Computed values

| formula | symmetry | system | functional | remark | highest zone-center phonon frequency [cm⁻¹] | observed |
|---|---|---|---|---|---|---|
| Zr-Ti-Ag-In compound ZrTiAgIn | P4mm | - | MACE-MPA-0 (machine-learned potential) | without LO-TO splitting | 204 | - |
| Ag-Sn compound Ag7Sn | Fm-3m | - | HSE12 | without LO-TO splitting | 159 | - |
| V-Ru compound V3Ru | Immm | - | r2SCAN meta-GGA | without LO-TO splitting | 318 | - |
| silver cadmium tin telluride (Ag2CdSnTe4) | I-42m | - | DFT (PBEsol) | without LO-TO splitting | 179 | - |
| Sr3STe2 | I4/mmm | - | PET-OMat-S (machine-learned potential) | without LO-TO splitting | 205 | - |
| Rb2SCl4IBr | I4 | on the lattice of K2SCl4IBr | r2SCAN meta-GGA | without LO-TO splitting | 333 | - |
| hexagonal GaP | - | +0.75% biaxial strain in the (10-10) plane | DFT (PBEsol) | without LO-TO splitting | 359 | unstrained GaP (F-43m): highest zone-centre phonon = 366 cm⁻¹ (300 K, infrared reflectivity) |
| tetragonal BaWO4 | - | +2% biaxial strain in the (001) plane | r2SCAN meta-GGA | without LO-TO splitting | 931 | unstrained BaWO4 (scheelite, tetragonal, I41/a): highest zone-centre phonon = 924 cm⁻¹ (powder, Raman) |
| cobalt zirconium tantalum silicide (Co4ZrTaSi4) | Cmmm | +1.6% biaxial strain in the (001) plane | DFT (PBEsol) | without LO-TO splitting | 522 | - |
| CuGa3As2Te2 | P-4m2 | +0.5% biaxial strain in the (110) plane | DFT (PBEsol) | without LO-TO splitting | 252 | - |
| Ag-Cu-Al compound Ag2CuAl3 | Cmmm | on the lattice of Ru2CuAl3 | HSE06 hybrid DFT | without LO-TO splitting | 372 | - |
| hexagonal WN | P-6m2 | - | HSE06 hybrid DFT | without LO-TO splitting | 502 | - |
| BaAu2 | P6/mmm | - | PET-OMat-S (machine-learned potential) | without LO-TO splitting | 103 | - |
| ordered HfSe0.5S0.5 | Imma | - | DFT (PBEsol) | without LO-TO splitting | 312 | - |
| In2Al2N3As | Pmm2 | on the lattice of Ga2Al2N3As | SevenNet-l3i5 (machine-learned potential) | doubtful: it relaxed to a cell whose proportions differ from the given one's by over 8%; without LO-TO splitting | 768 | - |
| Mg-Zr-Al compound MgZr2Al | P4/mmm | - | rVV10 | without LO-TO splitting | 296 | - |